Computed values

BaCeNCl3 (Ima2), +1.2% biaxial strain in the (001) plane / DFT-PBE / calculated minimum vertical band gap 1.400 eV
Cu2InGaO4 (Pmma) / SevenNet-0+D3(BJ) (machine-learned potential) (remark: without LO-TO splitting) / highest Γ-point phonon frequency 728 cm^-1
MgZn5Te6 (Cm) / DFT-PBE / E_form -0.5 eV/atom
PtCo2NiSi8 (C2/m) / DFT-r2SCAN / ρ 6.185 g/cc / average distance from each atom to its closest neighbor 2.301 Å / unit cell dimension a 12.76 Å / unit cell dimension b 3.809 Å / unit cell dimension c 6.673 Å / interaxial angle β in the conventional cell 99.17 deg
Ga2Al2SbAs3 (R3m) / DFT-PBE (remark: without LO-TO splitting) / highest Γ-point phonon frequency 352 cm^-1
TaSbS5 (Cmcm) / DFT-PBE / mean atomic volume 35 Å³ per atom
MgSnZn2O4 (Cm) / DFT (LDA) / calculated minimum vertical band gap 1.628 eV
AuCuHg2Si2 (F222), at 10 GPa / SevenNet-l3i5 (machine-learned potential) / mean atomic volume 17 Å³ per atom
Sb3N5 (Cmcm), +1.2% uniaxial strain along [001] / DFT-PBEsol (remark: doubtful: the gap is so narrow that the bands may be inverted) / m_e* 0.09 m0
LaSbRu2O6 (R3) / MACE-MPA-0 (machine-learned potential) / elastic modulus C44 43.33 GPa / ν_H 0.381 / polycrystalline longitudinal elastic wave velocity v_l 4.969 km s⁻¹ / transverse acoustic velocity v_T in polycrystalline form 2.180 km s⁻¹ / Θ_D (elastic) 314.8 K
SnGeO2 (Cmc21) / HSE06@PBE / calculated electronic band gap 2.3 eV
Mn2SSe (R-3m), no spin / DFT-PBE / mean atomic volume 14 Å³ per atom
2H-MoTe2 (P63/mmc) / DFT (LDA) / lowest zone-center optical phonon frequency (negative if imaginary) 30.03 cm^-1
B6N5P (R3) / DFT-PBEsol / calculated electronic band gap 3.4 eV
ilmenite-type MnTiO3, -4.5% biaxial strain in the (0001) plane / AM05 / magnetization M 0.0 μB per atom
ErReNi4 (F-43m) / DFT-PBEsol (remark: doubtful) / mean atomic volume 13 Å³ per atom
WPdSi (Pnma), +2% biaxial strain in the (001) plane, other dimensions held / DFT-PBE / average distance from each atom to its closest neighbor 2.452 Å / smallest first-neighbour distance of tungsten 2.618 Å / maximum distance from W to its first-shell neighbors 3.353 Å
SnSi7 (P-43m), +1% uniaxial strain along [110] / GFN1-xTB (tight binding) / mean atomic volume 23 Å³ per atom
CaZn2S2Se (P3m1) / PET-OMat-S+D3(BJ) (machine-learned potential) (remark: without LO-TO splitting) / highest Γ-point phonon frequency 352 cm^-1
CsLaAu4O8 (I-4) / SCAN / directionally averaged hole effective mass (harmonic mean) 4.118 m0
InBN2 (P3m1) / PBE0 / calculated minimum vertical band gap 2.647 eV
MnNiS2 (R3m) / rev-vdW-DF2 (remark: not the ground state) / ρ 4.370 g/cc / average distance from each atom to its closest neighbor 2.200 Å / unit cell dimension a 3.652 Å / unit cell dimension c 17.54 Å / ⟨d_NN⟩ (S site, 4-fold coordination) 2.221 Å
IrCo (Pm), -2% biaxial strain in the (010) plane / DFT-PBE / unit cell dimension a 4.480 Å / unit cell dimension b 2.699 Å / unit cell dimension c 6.237 Å / ρ 16.59 g/cc / average distance from each atom to its closest neighbor 2.506 Å / smallest first-neighbour distance of cobalt 2.470 Å
Zn2SO (Cm), +3% shear strain between [001] and [100] / DFT-PBE / m_e* 0.17 m0
beta-Si3N4, at 1.5 GPa / DFT-r2SCAN (remark: doubtful: it includes the strain energy of another functional's geometry) / enthalpy with the P31c phase taken as zero -3.710 meV/atom
Pb2ZrTiO6 (P4/mmm), at 5 GPa / r2SCAN+rVV10 / calculated electronic band gap 2.7 eV
RuSi2 (Fm-3m), on the lattice of CoSi2 / DFT-PBE / mean density of states in a window of roughly ±0.2 eV centred on E_F 0.596 states/eV per atom / mean magnitude of the group velocity on the Fermi surface 6.538 10⁵ m/s / elastic modulus C11 316.4 GPa / elastic modulus C12 357.1 GPa / elastic modulus C44 -39.05 GPa
halite (NaCl) / DFT (LDA) / mean atomic volume 21 Å³ per atom; vs observed: volume 22.43 Å³/atom (diffraction)
BeHgS2 (R3m) / MACE-MPA-0 (machine-learned potential) / lowest zone-center optical phonon frequency (negative if imaginary) 67.01 cm^-1
MgSn3Zn2O6 (P3m1) / DFT-PBEsol (remark: doubtful: it includes the strain energy of another functional's geometry) / E_form -1.4 eV/atom
NbW4GeSi9 (I4mm) / DFT-PBE / mean atomic volume 14 Å³ per atom
Pb2Hg3S5 (I-4m2), -1% biaxial strain in the (001) plane / DFT-PBEsol / calculated minimum vertical band gap 0.534 eV